## Ga1 Pd5 Zr1 (space group P4/mmm, no. 123)
optB88-vdW results
density of states within about 0.2 eV of the Fermi level: 0.176 states/eV per atom

## Au5 Mg1 Sr1 (space group I-4m2, no. 119)
DFT (PBEsol) results
density of states within about 0.2 eV of the Fermi level: 0.384 states/eV per atom
shear modulus (Hill average): 27.00 GPa
Young's modulus (Hill average): 74.41 GPa
elastic constant C11: 137.0 GPa
elastic constant C12: 97.22 GPa
elastic constant C13: 66.56 GPa

## Ag1 Cu4 Y1 (space group F-43m, no. 216)
HSE06 hybrid DFT results
density of states within about 0.2 eV of the Fermi level: 0.497 states/eV per atom

## RuCo2Al3 (space group P4/mmm)
WC results
density of states within about 0.2 eV of the Fermi level: 0.447 states/eV per atom

## calcium diantimonide (space group P2_1/m, no. 11)
AM05 results
density of states within about 0.2 eV of the Fermi level: 0.288 states/eV per atom

## C1 Ir1 V2 (space group R3m, no. 160)
DFT (PBEsol) results
density of states within about 0.2 eV of the Fermi level: 0.584 states/eV per atom
mean Fermi velocity: 3.083 10⁵ m/s

## Ca2AuZn3 (space group R-3m)
r2SCAN-L results
density of states within about 0.2 eV of the Fermi level: 0.509 states/eV per atom

## La6Al2O (space group Fm-3m)
HSE06 hybrid DFT results
density of states within about 0.2 eV of the Fermi level: 0.667 states/eV per atom
shear modulus (Hill average): 27.35 GPa
Young's modulus (Hill average): 68.19 GPa
elastic constant C11: 83.81 GPa
elastic constant C12: 25.37 GPa
elastic constant C44: 26.17 GPa

## Cu1 Mn1 N1 Ni2 (space group P4/mmm, no. 123)
PBEsol+SOC results
remark: not the ground state
density of states within about 0.2 eV of the Fermi level: 0.736 states/eV per atom
largest spin moment on one atom: 3.140 μB
largest orbital moment on one atom, in size: 0.025 μB

## Hf2 Se4 Te2 Zr1 (space group P3m1, no. 156)
TM results
density of states within about 0.2 eV of the Fermi level: 0.190 states/eV per atom

## Cu3 Sn1 Te4 (space group I-42m, no. 121)
r2SCAN meta-GGA results
density of states within about 0.2 eV of the Fermi level: 0.424 states/eV per atom

## Cu1 Ti2 (space group I4/mmm, no. 139)
MS2 results
density of states within about 0.2 eV of the Fermi level: 0.477 states/eV per atom
mean Fermi velocity: 3.499 10⁵ m/s

## Ba2IrCu (space group R3m), at 1 GPa
r2SCAN meta-GGA results
density of states within about 0.2 eV of the Fermi level: 0.448 states/eV per atom
mean Fermi velocity: 2.852 10⁵ m/s

## Co1 Ni1 W2 (space group Pmm2, no. 25), lattice fixed to that of W2RuNi
HSE06 hybrid DFT results
density of states within about 0.2 eV of the Fermi level: 0.542 states/eV per atom
mean Fermi velocity: 4.719 10⁵ m/s

## Pt1 Sr2 Zn3 (space group R-3m, no. 166)
r2SCAN+SOC results
density of states within about 0.2 eV of the Fermi level: 0.566 states/eV per atom

## Cd1 Cu1 Sb4 Sn2 (space group I-4, no. 82)
rev-vdW-DF2 results
density of states within about 0.2 eV of the Fermi level: 0.428 states/eV per atom

## AlPbP (space group R3m)
SCAN+rVV10 results
density of states within about 0.2 eV of the Fermi level: 0.391 states/eV per atom

## Al5 W3 (space group Pmmm, no. 47)
LDA+SOC results
density of states within about 0.2 eV of the Fermi level: 0.498 states/eV per atom

## MgZrTa (space group Cmme)
DFT (PBEsol) results
density of states within about 0.2 eV of the Fermi level: 0.996 states/eV per atom
shear modulus (Hill average): 33.69 GPa
Young's modulus (Hill average): 89.49 GPa
Drude plasma energy (mean over directions): 4.124 eV
resistivity times mean free path, ρλ (mean over directions): 12.19 10⁻¹⁶ Ω m²
Poisson's ratio (Hill average): 0.328

## Co4 Ir1 Mn1 (space group F-43m, no. 216)
DFT (PBEsol) results
density of states within about 0.2 eV of the Fermi level: 0.935 states/eV per atom
shear modulus (Hill average): 103.2 GPa
Young's modulus (Hill average): 270.1 GPa
elastic constant C11: 346.3 GPa
elastic constant C12: 180.4 GPa
elastic constant C44: 119.4 GPa

## C3 Pb1 Si3 Sn1 (space group Pm, no. 6)
mBEEF results
density of states within about 0.2 eV of the Fermi level: 0.283 states/eV per atom

## ordered Mg0.5Hg0.5SnSe2 (space group P2/m, no. 10)
DFT (PBEsol) results
density of states within about 0.2 eV of the Fermi level: 0.225 states/eV per atom
shear modulus (Hill average): 19.72 GPa
Young's modulus (Hill average): 53.39 GPa
Poisson's ratio (Hill average): 0.354
longitudinal speed of sound in a polycrystal: 3.605 km/s
transverse speed of sound in a polycrystal: 1.714 km/s

## D03 Cu3Al
HSE06 hybrid DFT results
density of states within about 0.2 eV of the Fermi level: 0.220 states/eV per atom
mean Fermi velocity: 14.56 10⁵ m/s

## Zr2AuCu (space group I4/mmm)
HSE06 hybrid DFT results
density of states within about 0.2 eV of the Fermi level: 0.925 states/eV per atom
mean Fermi velocity: 5.066 10⁵ m/s

## ordered Zr0.5Ti0.5MoN (space group Pm, no. 6)
r2SCAN meta-GGA results
density of states within about 0.2 eV of the Fermi level: 0.538 states/eV per atom
Drude plasma energy (mean over directions): 4.164 eV
resistivity times mean free path, ρλ (mean over directions): 12.17 10⁻¹⁶ Ω m²

## Heusler TiCo2Al
HSE06 hybrid DFT results
remark: doubtful
density of states within about 0.2 eV of the Fermi level: 0.198 states/eV per atom
spin polarisation near the Fermi level: 99.16 %
largest spin moment on one atom: 1.083 μB
experiment: ordered moment = 0.35 μB (for Co)

## Au2 Ni3 Sn2 (space group R-3m, no. 166)
DFT (PBEsol) results
density of states within about 0.2 eV of the Fermi level: 0.462 states/eV per atom
shear modulus (Hill average): 38.03 GPa
Young's modulus (Hill average): 105.2 GPa
elastic constant C11: 224.4 GPa
elastic constant C12: 152.4 GPa
elastic constant C13: 97.54 GPa

## In5N2P2As (space group R3m), +2.4% biaxial strain in the (0001) plane
HSE06 hybrid DFT results
density of states within about 0.2 eV of the Fermi level: 0.052 states/eV per atom
energy relative to the unstrained cell: 11.10 meV/atom
mean in-plane stress, positive in tension: 3.302 GPa

## Ca1 Mg3 (space group Pm-3m, no. 221), lattice fixed to that of Mg3Y
WC results
density of states within about 0.2 eV of the Fermi level: 0.614 states/eV per atom

## Cu1 In4 Pd1 (space group I422, no. 97)
DFT-LDA results
remark: doubtful
density of states within about 0.2 eV of the Fermi level: 0.406 states/eV per atom

## In1 Pt1 Zn2 (space group I-4m2, no. 119), lattice fixed to that of PtAu2In
WC results
density of states within about 0.2 eV of the Fermi level: 0.349 states/eV per atom
mean Fermi velocity: 7.521 10⁵ m/s

## Ta2VSi2Ge (space group Cmmm)
SG4 results
density of states within about 0.2 eV of the Fermi level: 0.538 states/eV per atom